AsBa2Cs2Sb (P4mm), at 1 GPa by HSE06 hybrid DFT -> computed energy band gap 1.66 eV
GeO4Ti (Cmmm) by QSGW -> computed energy band gap 3.97 eV
Ga4N6ScY (P3m1), on the lattice of YGa4AlN6 by DFT-LDA -> computed energy band gap 2.20 eV
LiNaS4Ta2 (P-3m1), -1% biaxial strain in the (0001) plane by HSE06 hybrid DFT -> computed energy band gap 1.07 eV
Al2SrTe4 (P4/nbm), -2% biaxial strain in the (110) plane by MN15 -> computed energy band gap 3.42 eV
CuPSr (P-6m2) by DFT-LDA -> computed energy band gap 0.00 eV
hcp Zn (P63/mmc), started as hcp by HSE06 hybrid DFT -> computed energy band gap 0.00 eV [experimental value: band gap 0 eV (a metal, no gap)]
Al4GaN5 (Immm), at 3 GPa by GW (G0W0@r2SCAN) -> computed energy band gap 5.02 eV
A15 vanadium-gallium, on the lattice of V3Al by HSE06 hybrid DFT -> computed energy band gap 0.00 eV [experimental value: unstrained V3Ga (Pm-3n): band gap 0 eV (a metal, no gap)]
AgAlTa (Imma) by r2SCAN+D3(BJ) -> computed energy band gap 0.00 eV
BaSrCa2O2S2 (P3m1) by r2SCAN meta-GGA -> computed energy band gap 3.68 eV
I4Na2Pb (Cmmm), -1.2% biaxial strain in the (001) plane by WC -> computed energy band gap 2.68 eV
CaIn2O6Sn (R3) by r2SCAN+D3(BJ) -> computed energy band gap 2.41 eV
Rh4Co (C2/m) by r2SCAN meta-GGA -> computed energy band gap 0.00 eV
wurtzite SiGe (P63mc) by rSCAN -> computed energy band gap 0.66 eV [experimental value: Si0.5Ge0.5 (alloy, amorphous): optical gap 1.43 eV (film, hydrogenated a-Si,Ge:H, about 50 at.% Ge, magnetron sputtered, Tauc plot)]
Hf2PTi2 (P-3m1) by r2SCAN meta-GGA -> computed energy band gap 0.00 eV